MoSeTe (Cm), sheet, 1 layer | vdW-DF-C09 (remark: doubtful) | ionisation energy 5.67 eV
sodium tantalum nitride NaTaN₂ (R3̄m, #166), (112̄0) surface, 9.3 Å slab | PBEsol | ionisation energy 3.82 eV
ordered Cd₀.₅Zn₀.₅S (R3m, #160), (112̄0) surface, 5.9 Å slab | PW91 | ionisation energy 5.87 eV
Pb₄SnSeTe₄ (Imm2, #44), (100) surface, 9.1 Å slab | PBE | ionisation energy 4.51 eV
Ge₂N₂O (Imm2, #44), (110) surface, 11.8 Å slab | PBE+rVV10L | ionisation energy 6.83 eV
In₂AlAsSb₂ (P3m1, #156), (112̄0) surface, 6.6 Å slab | PBE | ionisation energy 4.74 eV
ordered Hf₀.₅Ti₀.₅O₂, thin film exposing the (100) face, about 12 Å thick, orientation given in the ordered crystal's axes, with selenium in place of the outermost oxygen | HSEsol | ionisation energy 6.54 eV
Janus PtSSe (P3m1), sheet, 3 layers | LDA (remark: doubtful) | ionisation energy 5.82 eV
wurtzite indium monoantimonide (P6₃mc, #186), (112̄0) surface, 9.2 Å slab | rev-vdW-DF2 | ionisation energy 4.92 eV; vs measured: InSb (F-43m): ionisation energy = 4.77 eV (photothreshold)
MgO (magnesium monoxide), thin film exposing the (001) face, approximately 10 Å thick | optB86b-vdW | ionisation energy 5.43 eV
BiSbSeTe₂, neutral tellurium vacancy (next to 2 Bi and 1 Sb) in a sheet, supercell size: 20 atoms | PBEsol | ionisation energy 4.79 eV
NbP (niobium monophosphide) (I4₁md, #109), (110) surface, 5.9 Å slab | LAK | ionisation energy 3.83 eV
scheelite-type strontium molybdate(VI) (I4₁/a, #88), (001) surface, 12.2 Å slab | PBEsol | ionisation energy 7.18 eV
rock-salt yttrium(III) nitride (Fm3̄m, #225), (001) surface, 7.3 Å slab | LDA | ionisation energy 3.47 eV
tetragonal hafnium(IV) oxide, (100) surface, 8.9 Å slab | r²SCAN | ionisation energy 5.29 eV
orthorhombic germanium(II) sulfide, isolated sheet, thickness of 2 layers | r²SCAN | ionisation energy 5.13 eV; vs measured: GeS (orthorhombic (GeS-type, Pnma)): ionisation energy = 5.7 eV (photoemission)
ordered Hf₀.₅Zr₀.₅SnN₂Cl₂, isolated sheet | HSE06 | ionisation energy 7.82 eV
ordered HgS₀.₅Te₀.₅ (R3m, #160), (112̄0) surface, 4.4 Å slab | PBE | ionisation energy 5.21 eV
CuPt-ordered Ga₀.₅Al₀.₅As, (112̄0) surface, 10.2 Å slab | HSE06@PBE | ionisation energy 5.49 eV
sphalerite (zinc monosulfide), (110) surface, 5.8 Å slab | r²SCAN | ionisation energy 6.30 eV; vs measured: ionisation energy = 7.5 eV ((110) face, photoemission)
ordered AlP₀.₈As₀.₂ (R3m, #160), (112̄0) surface, 7.9 Å slab | LAK | ionisation energy 6.04 eV
Lu-Au-Sn compound LuAuSn (F4̄3m, #216), (110) surface, 4.7 Å slab | PBE | ionisation energy 3.83 eV
sodium gold selenide NaAuSe (P6₃/mmc, #194), (112̄0) surface, 8.8 Å slab | PBEsol | ionisation energy 5.19 eV
KAgSiO₃ (C2/c, #15), (001) surface, 7.5 Å slab | PBE | ionisation energy 5.04 eV